First-principles data

Ba3SrTa2O9 (P-3m1, #164), biaxially strained by -1.5% in the (0001) plane by LDA => lattice constant a 5.785 Å, lattice constant c 7.690 Å, density 7.492 g/cm³, mean distance to the nearest neighbour 2.152 Å, shortest distance from O to its first shell of neighbours 1.893 Å, longest distance from O to its first shell of neighbours 2.090 Å [observed: unstrained Ba3SrTa2O9 (P-3m1): a = 5.95, c = 7.47 Å (powder)]
Hg5S2Se2Te (I-4m2) by PET-OMat-S (machine-learned potential) (remark: without LO-TO splitting) => highest zone-center phonon frequency 224 cm⁻¹
lithium iron(III) pyrophosphate (P2_1, #4) by GGA-PBEsol (remark: not the ground state) => largest spin moment on one atom 3.986 μB [observed: ordered moment 4.6 μB (for Fe, at 1.5 K)]
TiAl2 (Cmmm), +1.5% biaxial strain in the (001) plane by GGA-PBEsol => longest distance from Ti to its first shell of neighbours 3.043 Å, strain normal to the (001) plane -1.051 %